Computed values

crystal  space group  measured  method  volume [Å³/atom]
Al2GaAs3  Imm2  -  PET-OMat-S (machine-learned potential)  23.6
Mo2AlN3  R32, #155  -  PBE  9.8
AgCuNiSn  F-43m, #216  -  PBEsol  14.6
SrPd5  P6/mmm  volume = 18.37 Å³/atom (diffraction)  PBE  19.1
α-lanthanum dicarbide  -  volume = 16.95 Å³/atom (diffraction)  PET-OMat-S (machine-learned potential)  17.1
ordered Ga0.75Al0.25As  Pm, #6  -  PBEsol  22.7
ordered CdS0.8Se0.2  Imm2, #44  -  PET-MAD-S 1.6 (machine-learned potential)  26.0
BiInSb2Te6  Cm, #8  -  PBE+D3(BJ)  31.7
zinc-blende AlAs  F-43m  volume = 22.67 Å³/atom (diffraction)  PBE  23.5
Ga2AlNAs2  Imm2  -  PBE  18.7
TiSnO4  Cmmm  -  MACE-MPA-0 (machine-learned potential)  11.6
rutile tin dioxide  -  volume = 11.91 Å³/atom (diffraction)  r2SCAN  12.1
RuIrO4  P-421m  -  r2SCAN  10.6
β-germanium nitride  P6_3/m, #176  -  LDA  12.3
SnPbGe2  Pmn2_1, #31  -  SevenNet-l3i5 (machine-learned potential)  31.2
InGaS3  R32  -  PET-MAD-S 1.6 (machine-learned potential)  20.2
PtCuTe2  P4/mmm, #123  -  SevenNet-l3i5 (machine-learned potential)  21.4
Ir2ZnB2  I4/mmm, #139  volume = 11.08 Å³/atom (diffraction)  PBE  11.4
Pt2Si3  P63/mmc  -  PBEsol  15.8
ordered Al0.5In0.5P  P-4m2, #115  -  SevenNet-0 (machine-learned potential)  23.5
CuAlW2O8  C2/c  -  PET-MAD-S 1.6 (machine-learned potential)  10.4
CaPbTi2O6  Pmm2, #25  -  SevenNet-0 (machine-learned potential)  13.7
InAsCrO6  P312, #149  -  PW91  10.8
In3TeSeS  Cm, #8  -  PET-MAD-S 1.6+D3(BJ) (machine-learned potential)  30.6